First-principles data

1. Rb2CaMn2Te4 (C2/m): PBEsol+DMFT theoretical energy gap 2.52 eV
2. h-BN (P63/mmc), +1.5% uniaxial strain along [1-100]: r2SCAN+rVV10 atomic volume 9.0 Å³/atom [measured: unstrained BN (P63/mmc): volume 9.04 Å³/atom (diffraction)]
3. In3AlAs4 (Cm): HSE06@PBE theoretical lowest direct bandgap 0.761 eV
4. TiCo (Pm-3m), -3.6% uniaxial strain along [111], other dimensions held: LDA (VWN) density of states within about 0.2 eV of the Fermi energy 1.300 states/eV per atom, ⟨v_F⟩ 3.384 10⁵ m/s
5. Nb3SnC (Cmcm), +2% biaxial strain in the (100) plane: GGA-PBEsol atomic volume 16.2 Å³/atom
6. Ti2WMoSe8 (Cm): HSE density of states within about 0.4 eV of the Fermi energy 0.350 states/eV per atom
7. post-aragonite CaCO3: TASK (remark: doubtful) CBM effective mass 2.25 m0
8. Sn3Ge2Si (P3m1), +1.5% biaxial strain in the (0001) plane, other dimensions held: MACE-MPA-0 (machine-learned potential) strain energy 4.120 meV per atom, average in-plane stress (σ_xx + σ_yy)/2 (tensile > 0) 1.472 GPa
9. Pd12AuGe3 (P4/mmm): GGA-PBEsol atomic volume 14.7 Å³/atom
10. CaSn4Se5 (R-3m): HSE theoretical lowest direct bandgap 0.220 eV
11. Sn2Cd2S3Se (Pmm2): GGA-PBEsol harmonic mean of the directional hole effective masses 0.714 m0, median photon energy hν for optical transitions 3.807 eV
12. CsLaTi2O6 (P4/mmm): PET-OMAD-S (machine-learned potential) atomic volume 12.5 Å³/atom
13. Rb2Pt4SeS5 (Cm): r2SCANh theoretical energy gap 1.99 eV
14. HfRh5 (Cmmm): LAK density of states within about 0.2 eV of the Fermi energy 1.009 states/eV per atom
15. Cd2HgZnSe4 (Pm): r2SCAN0 theoretical energy gap 1.95 eV
16. PdAg5 (Cmmm): SG4 density of states within about 0.2 eV of the Fermi energy 0.270 states/eV per atom